DFT results

- Au2Ag3In5Bi2 (space group #8): PBEsol avg. 1NN shell distance (Bi site) 3.392 Å
- GaBN2 (space group #156), -0.8% biaxial strain in the (0001) plane: HSE06@PBE theoretical smallest direct gap 4.336 eV
- γ-titanium monohydride (space group #131), +3% biaxial strain in the (001) plane, other dimensions held: PBE DOS within ~0.2 eV of EF 0.629 states/eV per atom, Fermi-surface average of vF 2.356 10⁵ m/s, elastic strain energy 13.97 meV atom⁻¹, avg. in-plane stress (+ = tension) 7.228 GPa
- HfLiGe (space group I4/mmm): PET-MAD-S 1.6 (machine-learned potential) VRH shear modulus G 60.42 GPa, Young's modulus (Voigt–Reuss–Hill average) 145.4 GPa, C11 157.2 GPa, C12 85.58 GPa, C13 28.96 GPa, C33 144.8 GPa
- YRh3C (space group #221), +3% uniaxial strain along [111]: PBEsol V/N 14 Å³ per atom
- PdNiZn2 (space group #123), +0.8% uniaxial strain along [110]: PBEsol DOS within ~0.2 eV of EF 0.404 states/eV per atom, Fermi-surface average of vF 5.900 10⁵ m/s
- ZrTiTa2Si2 (space group #38), at 6 GPa: r2SCAN DOS within ~0.2 eV of EF 0.724 states/eV per atom
- MgTiCrO5 (space group #2): PBE+U V/N 13 Å³ per atom
- NbW2MoSe8 (space group #187): LDA DOS within ~0.4 eV of EF 0.218 states/eV per atom
- SnGeSi2O8 (space group #10): HSE06@PBE theoretical band gap Eg 4.0 eV
- B4N3As (space group P-6m2): rev-vdW-DF2 electron band mass 0.07 m_e
- InGa2As3 (space group #119), +2.4% biaxial strain in the (001) plane: PBEsol lowest zone-center optical phonon frequency (negative if imaginary) 56.48 cm⁻¹
- KCuWN2 (space group #115): PET-OMat-S (machine-learned potential) (remark: without LO-TO splitting) highest-frequency Γ mode without LO–TO splitting 485 cm⁻¹
- silver: PBEsol V/N 17 Å³ per atom [experiment: volume 16.87 Å³/atom (diffraction)]
- molybdenum diselenide (space group #11): r²SCAN+D3(BJ) D_calc 6.711 g/cm³, average distance from each atom to its closest neighbor 2.534 Å, lattice parameter a 5.927 Å, unit-cell edge length b 3.291 Å, cell parameter along the c axis 12.92 Å, conventional-cell β 94.27 degrees [experiment: MoSe2 (hexagonal, P63/mmc): density 6.9806 g/cm³ (single crystal)]
- AgTlTeO3 (space group Iba2): rev-vdW-DF2 longest center-to-vertex distance in the Te coordination polyhedron 1.915 Å